Simulation summary

LiBeBr3 (C2/c) by r²SCAN+rVV10 → cell volume per atom 22.6 Å³ per atom
NaMgPt (F-43m) by r2SCAN → cell volume per atom 21.8 Å³ per atom
TaH2 (tantalum dihydride) (Fm-3m), no spin by r2SCAN → cell volume per atom 7.6 Å³ per atom
TiMo2Sn (P42/mmc) by r2SCAN → cell volume per atom 16.7 Å³ per atom
AcZnGaH (P3m1) by r2SCAN → cell volume per atom 19.4 Å³ per atom
PbSiP (P-3m1) by optB86b-vdW → cell volume per atom 24.1 Å³ per atom
K2HgSnSe4 (I-42m) by r²SCAN+rVV10 → cell volume per atom 28.0 Å³ per atom; vs measured: volume 28.27 Å³/atom (diffraction)
InSnSeCl (P4/nmm) by vdW-DF3-opt2 → cell volume per atom 29.3 Å³ per atom
Li2NiN (P6/mmm) by PBEsol → cell volume per atom 10.6 Å³ per atom
PdCu4Al2 (C2/m) by r2SCAN → cell volume per atom 12.7 Å³ per atom
SrZnVO4(OH) (P212121) by r²SCAN+rVV10 → cell volume per atom 11.7 Å³ per atom
TaBeAl3C4 (P-3m1) by r2SCAN → cell volume per atom 10.8 Å³ per atom